Calculated properties

VYCa2O6 [#14]; r²SCAN; EFG Vzz (Ca) -2.46 ×10²¹ V/m²; EFG asymmetry parameter η at the Ca site 0.49; magnitude of e²qQ/h at the Ca site 2.43 MHz; highest-frequency Ca NQR line 0.508 MHz; EFG Vzz (Y) 2.36 ×10²¹ V/m²; EFG asymmetry parameter η at the Y site 0.85
LaIr [P63/mmc]; r²SCAN; EFG Vzz (La) 8.90 ×10²¹ V/m²; EFG asymmetry parameter η at the La site 0.00; magnitude of e²qQ/h at the La site 44.3 MHz; highest-frequency La NQR line 9.50 MHz
K2SbCl3F2 [#19]; r²SCAN; EFG Vzz (Sb) -22.6 ×10²¹ V/m²; EFG asymmetry parameter η at the Sb site 0.17; magnitude of e²qQ/h at the Sb site 296 MHz; highest-frequency Sb NQR line 88.4 MHz
RbSmGeSe4 [P212121]; r²SCAN+rVV10; EFG Vzz (Rb) 2.96 ×10²¹ V/m²; EFG asymmetry parameter η at the Rb site 0.28; magnitude of e²qQ/h at the Rb site 9.55 MHz; highest-frequency Rb NQR line 4.84 MHz; EFG Vzz (Ge) -2.20 ×10²¹ V/m²; EFG asymmetry parameter η at the Ge site 0.85
Pt5Ca2Si3 [#72]; r²SCAN; EFG Vzz (Ca) 2.10 ×10²¹ V/m²; EFG asymmetry parameter η at the Ca site 0.25; magnitude of e²qQ/h at the Ca site 2.07 MHz; highest-frequency Ca NQR line 0.440 MHz
TaP [#187]; r²SCAN; EFG Vzz (Ta) -4.90 ×10²¹ V/m²; EFG asymmetry parameter η at the Ta site 0.00; magnitude of e²qQ/h at the Ta site 376 MHz; highest-frequency Ta NQR line 80.6 MHz; EFG Vzz (P) -0.23 ×10²¹ V/m²; EFG asymmetry parameter η at the P site 0.00 [measured: TaP (I41md): field gradient asymmetry 0.423 (for Ta, at 4.2 K, by nuclear quadrupole resonance, on a powder)]
RhFeZr4 [#97]; r²SCAN; EFG Vzz (Rh) -7.19 ×10²¹ V/m²; EFG asymmetry parameter η at the Rh site 0.00
Ga6Ni4Ca [#187]; r²SCAN; EFG Vzz (Ca) -1.53 ×10²¹ V/m²; EFG asymmetry parameter η at the Ca site 0.00; magnitude of e²qQ/h at the Ca site 1.51 MHz; highest-frequency Ca NQR line 0.324 MHz
TiWZn [P4/nmm]; r²SCAN; EFG Vzz (Zn) -2.85 ×10²¹ V/m²; EFG asymmetry parameter η at the Zn site 0.00; magnitude of e²qQ/h at the Zn site 8.42 MHz; highest-frequency Zn NQR line 2.53 MHz
LuSrSi4N7 [#186]; r²SCAN; EFG Vzz (Sr) -0.014 ×10²¹ V/m²; EFG asymmetry parameter η at the Sr site 0.00; magnitude of e²qQ/h at the Sr site 0.101 MHz; highest-frequency Sr NQR line 0.017 MHz; EFG Vzz (Lu) -2.38 ×10²¹ V/m²; EFG asymmetry parameter η at the Lu site 0.00
Li2HfS3 [C2/m]; r²SCAN; EFG Vzz (Hf) -1.52 ×10²¹ V/m²; EFG asymmetry parameter η at the Hf site 0.18; magnitude of e²qQ/h at the Hf site 124 MHz; highest-frequency Hf NQR line 26.5 MHz
Y4NiPd [C2/c]; r²SCAN; EFG Vzz (Ni) 5.13 ×10²¹ V/m²; EFG asymmetry parameter η at the Ni site 0.88; magnitude of e²qQ/h at the Ni site 20.1 MHz; highest-frequency Ni NQR line 11.3 MHz; EFG Vzz (Pd) 5.79 ×10²¹ V/m²; EFG asymmetry parameter η at the Pd site 0.47
Na2CrAsO7C [#11]; r²SCAN+U; EFG Vzz (Na) 1.24 ×10²¹ V/m²; EFG asymmetry parameter η at the Na site 0.61; magnitude of e²qQ/h at the Na site 3.11 MHz; highest-frequency Na NQR line 1.65 MHz; EFG Vzz (Cr) 0.65 ×10²¹ V/m²; EFG asymmetry parameter η at the Cr site 0.16
Ta2Ni9Al [P4/mmm]; r²SCAN; EFG Vzz (Ta) 1.58 ×10²¹ V/m²; EFG asymmetry parameter η at the Ta site 0.00; magnitude of e²qQ/h at the Ta site 121 MHz; highest-frequency Ta NQR line 26.0 MHz; EFG Vzz (Al) -0.07 ×10²¹ V/m²; EFG asymmetry parameter η at the Al site 0.00
Al2InTlCl8 [#148]; r²SCAN+rVV10; EFG Vzz (Al) -0.33 ×10²¹ V/m²; EFG asymmetry parameter η at the Al site 0.00; magnitude of e²qQ/h at the Al site 1.17 MHz; highest-frequency Al NQR line 0.351 MHz
ZnAg2SiTe4 [#121]; r²SCAN+rVV10; EFG Vzz (Si) 0.24 ×10²¹ V/m²; EFG asymmetry parameter η at the Si site 0.00; EFG Vzz (Te) 42.6 ×10²¹ V/m²; EFG asymmetry parameter η at the Te site 0.61
InAg2LaF8 [#10]; r²SCAN; EFG Vzz (Ag) -3.60 ×10²¹ V/m²; EFG asymmetry parameter η at the Ag site 0.38; EFG Vzz (La) 5.23 ×10²¹ V/m²; EFG asymmetry parameter η at the La site 0.62; magnitude of e²qQ/h at the La site 26.0 MHz; highest-frequency La NQR line 5.35 MHz
Zr3Rh2PdZn2Al [Amm2]; r²SCAN; EFG Vzz (Zn) 2.11 ×10²¹ V/m²; EFG asymmetry parameter η at the Zn site 0.53; magnitude of e²qQ/h at the Zn site 6.22 MHz; highest-frequency Zn NQR line 1.78 MHz; EFG Vzz (Al) 0.72 ×10²¹ V/m²; EFG asymmetry parameter η at the Al site 0.50
ZnRu2V [#63]; r²SCAN; EFG Vzz (V) -2.12 ×10²¹ V/m²; EFG asymmetry parameter η at the V site 0.31; magnitude of e²qQ/h at the V site 2.66 MHz; highest-frequency V NQR line 0.565 MHz; EFG Vzz (Ru) 3.27 ×10²¹ V/m²; EFG asymmetry parameter η at the Ru site 0.65
Al2EuGe [#62]; r²SCAN; EFG Vzz (Eu) -1.86 ×10²¹ V/m²; EFG asymmetry parameter η at the Eu site 0.19; magnitude of e²qQ/h at the Eu site 40.7 MHz; highest-frequency Eu NQR line 12.1 MHz; EFG Vzz (Ge) -2.61 ×10²¹ V/m²; EFG asymmetry parameter η at the Ge site 0.48
In2Pd8Zr [#12]; r²SCAN; EFG Vzz (Zr) 0.67 ×10²¹ V/m²; EFG asymmetry parameter η at the Zr site 0.01; magnitude of e²qQ/h at the Zr site 2.84 MHz; highest-frequency Zr NQR line 0.852 MHz; EFG Vzz (In) -4.85 ×10²¹ V/m²; EFG asymmetry parameter η at the In site 0.34
PdIr4Ti5 [#123]; r²SCAN; EFG Vzz (Pd) 2.86 ×10²¹ V/m²; EFG asymmetry parameter η at the Pd site 0.00; magnitude of e²qQ/h at the Pd site 45.7 MHz; highest-frequency Pd NQR line 13.7 MHz
La2NiPt3Si4 [P-4m2]; r²SCAN; EFG Vzz (La) 5.06 ×10²¹ V/m²; EFG asymmetry parameter η at the La site 0.33; magnitude of e²qQ/h at the La site 25.2 MHz; highest-frequency La NQR line 5.34 MHz; EFG Vzz (Ni) 0.08 ×10²¹ V/m²; EFG asymmetry parameter η at the Ni site 0.00
PdPtIn [P21/m]; r²SCAN; EFG Vzz (Pd) -1.42 ×10²¹ V/m²; EFG asymmetry parameter η at the Pd site 0.40; magnitude of e²qQ/h at the Pd site 22.7 MHz; highest-frequency Pd NQR line 6.62 MHz; EFG Vzz (In) -4.07 ×10²¹ V/m²; EFG asymmetry parameter η at the In site 0.34